{"compound": "Pd₄Sn₂Si₃", "space_group": "Amm2", "system": "at the lattice parameters of Pd₄Ge₂Si₃", "method": "GGA-PBE", "average DOS within approximately ±0.2 eV of the Fermi level [states/eV per atom]": 0.388}
{"compound": "Ge₇S₂Se₅", "space_group": "R-3m", "method": "MACE-MPA-0 (machine-learned potential)", "compression modulus [GPa]": 64}
{"compound": "LiZnN (lithium zinc nitride)", "space_group": "P-43m", "method": "GGA-PBEsol", "remark": "doubtful: it includes the strain energy of another functional's geometry", "energy relative to the ordered F-43m structure [meV per atom]": 69.46}
{"compound": "HfCoGa₅", "space_group": "P4/mmm", "system": "(001) in-plane biaxial strain of +0.5%", "method": "GGA-PBE", "average volume per atom [A^3/atom]": 16.4}
{"compound": "Mg₃ZnO₄", "space_group": "Pm-3m", "method": "GGA-PBEsol", "remark": "without LO-TO splitting", "maximum zone-center phonon frequency (no LO-TO splitting) [1/cm]": 517}
{"compound": "Au₆InSn", "space_group": "P4/mmm", "method": "GGA-PBEsol", "average DOS within approximately ±0.2 eV of the Fermi level [states/eV per atom]": 0.310}
{"compound": "PtPd₃SiGe₃", "space_group": "Pm", "system": "at the lattice parameters of PtNi₃SiGe₃", "method": "GGA-PBE", "⟨dNN⟩ [Å]": 2.426, "mean distance d_avg of the 10 nearest atoms from the Pd site [Å]": 2.615}
{"compound": "Sn₃Zr₃N₈", "space_group": "Imm2", "method": "MACE-MPA-0 (machine-learned potential)", "average volume per atom [A^3/atom]": 13.8}
{"compound": "TaNbSb₂", "space_group": "Imm2", "method": "GGA-PBEsol", "compression modulus [GPa]": 143}
{"compound": "Ga₂Al₂N₃As", "space_group": "P3m1", "method": "GGA-PBE", "average volume per atom [A^3/atom]": 13.8}
{"compound": "BN", "space_group": "Fmm2", "system": "+2.4% uniaxial strain along [100], other dimensions held", "method": "rVV10", "electron effective mass [m_e]": 0.49}
{"compound": "TlTi₅Se₈", "space_group": "C2/m", "method": "GGA-PBE", "min. Tl–1NN distance [Å]": 3.488, "d_max from Tl to its first coordination shell [Å]": 3.582}
{"compound": "CdSnBr₄", "space_group": "C2/m", "method": "LDA", "remark": "without LO-TO splitting", "maximum zone-center phonon frequency (no LO-TO splitting) [1/cm]": 162}
{"compound": "In₅AlN₄P₂", "space_group": "Cm", "method": "GGA-PBE", "a-axis length [Å]": 13.79, "unit-cell parameter b [Å]": 3.666, "cell length c [Å]": 8.867, "calculated density [g/cm3]": 5.548, "⟨dNN⟩ [Å]": 2.172, "angle β between the conventional lattice vectors a and c [°]": 106.3}
{"compound": "Ti2CSn MAX phase", "space_group": "P63/mmc", "method": "GGA-PBE", "remark": "without LO-TO splitting", "maximum zone-center phonon frequency (no LO-TO splitting) [1/cm]": 603}
{"compound": "ZrTe₂ (zirconium ditelluride)", "system": "nanosheet", "method": "r²SCAN", "remark": "doubtful", "electron work function [eV]": 4.96}
{"compound": "CuTaS₃", "space_group": "Pnma", "system": "(001) in-plane biaxial strain of +2.4%", "method": "GGA-PBEsol", "a-axis length [Å]": 9.606, "unit-cell parameter b [Å]": 3.552, "cell length c [Å]": 11.48, "calculated density [g/cm3]": 5.776, "⟨dNN⟩ [Å]": 2.274, "min. S–1NN distance [Å]": 2.258, "observed": "CuTaS3 (Pnma): a = 9.49, b = 3.53, c = 11.82 Å (diffraction, on the paper's own axes)"}
{"compound": "Zn₃S₂Se", "space_group": "Imm2", "system": "(010) in-plane biaxial strain of -3%", "method": "GLLB-SC", "computed energy band gap [eV]": 3.03}
{"compound": "CuBiCl₄", "space_group": "C2/m", "method": "PET-OMAD-S+D3(BJ) (machine-learned potential)", "lowest zone-center optical phonon frequency (negative if imaginary) [1/cm]": -86.26}
{"compound": "Rb₂PtS₂", "space_group": "Immm", "system": "uniaxially strained by -2.4% along [100]", "method": "GGA-PBE", "a-axis length [Å]": 3.598, "unit-cell parameter b [Å]": 7.447, "cell length c [Å]": 10.05, "calculated density [g/cm3]": 5.306, "⟨dNN⟩ [Å]": 2.795, "min. Rb–1NN distance [Å]": 3.425, "observed": "Rb2PtS2 (Immm): a = 3.64, b = 7.33, c = 9.87 Å (diffraction, on the paper's own axes)"}
{"compound": "Fe₂RuPd", "space_group": "P4/mmm", "method": "GGA-PBEsol", "remark": "not the ground state", "magnetic moment [μB per atom]": 1.19}
{"compound": "CdI2-type palladium ditelluride", "system": "under 8 GPa", "method": "PET-MAD-S 1.6 (machine-learned potential)", "average volume per atom [A^3/atom]": 22.5, "observed": "PdTe2 (P-3m1) at ambient pressure: volume = 23.90 Å³/atom (113 K, diffraction)"}
{"compound": "ZrSi2N4", "space_group": "Pm", "system": "-3.6% uniaxial strain along [010], other dimensions held", "method": "r²SCAN", "computed minimum direct band gap [eV]": 2.332}
{"compound": "o-lithium manganese(III) oxide", "system": "(010) in-plane biaxial strain of +1%", "method": "PET-OMat-S+D3(BJ) (machine-learned potential)", "average volume per atom [A^3/atom]": 9.5, "observed": "unstrained LiMnO2 (Pmmn): volume = 9.23 Å³/atom (diffraction)"}
{"compound": "LuNbO₄ (lutetium niobate)", "space_group": "P2/c", "system": "at the lattice parameters of InNbO₄", "method": "GGA-PBEsol", "lowest zone-center optical phonon frequency (negative if imaginary) [1/cm]": 64.68, "relative permittivity εr (electronic contribution, averaged over directions)": 5.079, "long-wavelength index of refraction (isotropic average)": 2.254}
{"compound": "Al7As4Sb3", "space_group": "R3m", "system": "+1% biaxial strain in the (0001) plane", "method": "revTPSS", "orientationally averaged effective hole mass (harmonic average) [m_e]": 0.270}
{"compound": "CdSiO3", "space_group": "Cm", "method": "r²SCAN", "first-shell ⟨d⟩ at the Cd site [Å]": 2.243}
{"compound": "Zn₂Ge₂AsP₃", "space_group": "C2", "system": "under 6 GPa", "method": "MACE-MPA-0 (machine-learned potential)", "average volume per atom [A^3/atom]": 19.8}
{"compound": "Pr3CdC", "space_group": "Pm-3m", "method": "GGA-PBE", "a-axis length [Å]": 5.049, "calculated density [g/cm3]": 7.059, "⟨dNN⟩ [Å]": 2.734}
{"compound": "Sc₂AlGaO₆", "space_group": "R3", "system": "(0001) in-plane biaxial strain of +2.4%", "method": "LDA", "electron effective mass [m_e]": 0.59}
{"compound": "tetragonal Mn₃Ga", "method": "GGA-PBEsol", "heat of formation [eV atom⁻¹]": -0.08}
{"compound": "PdNi₃Ge₄", "space_group": "Pm", "system": "uniaxially strained by -2.25% along [001], zero transverse strain", "method": "GGA-PBE", "average DOS within approximately ±0.2 eV of the Fermi level [states/eV per atom]": 0.306, "total energy per atom referenced to zero strain [meV per atom]": 4.236, "uniaxial stress (tension positive) [GPa]": -4.228}